Simulation summary

## Cs2SiP2 [Ibam]
GGA-PBE results
volume: 34.3 Å³ per atom
measured: volume 32.66 Å³/atom (diffraction)

## Ho$_{4}$OsCu$_{3}$ [No. 8]
r²SCAN results
volume: 20.9 Å³ per atom

## BaYbHf$_{2}$O$_{6}$ [No. 26]
HSE results
volume: 13.8 Å³ per atom

## PbBr$_{2}$ [No. 225]
HSEsol results
volume: 32.1 Å³ per atom
measured: PbBr2 (Pnma): volume 30.34 Å³/atom (diffraction)

## KRhO$_{2}$ [No. 166]
r²SCAN results
volume: 12.6 Å³ per atom

## KLi$_{2}$Bi [No. 59]
r²SCAN results
volume: 29.1 Å³ per atom

## Li$_{2}$Mn$_{2}$O$_{5}$ [No. 5]
r2SCAN+U results
volume: 9.0 Å³ per atom

## KMn5O10 [P-1]
r2SCAN+U results
volume: 11.8 Å³ per atom

## NaNiO$_{2}$ [No. 33]
r2SCAN+U results
volume: 13.0 Å³ per atom
measured: NaNiO2 (C2/m): volume 9.98 Å³/atom (diffraction)

## PaPt$_{2}$ [No. 139]
r²SCAN results
volume: 19.7 Å³ per atom

## K$_{3}$AuO [No. 221]
r²SCAN results
volume: 28.5 Å³ per atom
measured: volume 28.78 Å³/atom (diffraction)

## Na$_{2}$CoN [No. 123]
r²SCAN results
volume: 20.7 Å³ per atom

## Li$_{2}$MnPt$_{2}$ [No. 2]
r²SCAN results
volume: 14.3 Å³ per atom

## Cs3Lu2Br9 [P-3m1]
r2SCAN+rVV10 results
volume: 35.2 Å³ per atom

## CsCoCl$_{4}$ [No. 14]
r2SCAN+U+rVV10 results
volume: 27.2 Å³ per atom

## K$_{4}$Fe(CN)$_{5}$ [No. 8]
r²SCAN results
volume: 20.3 Å³ per atom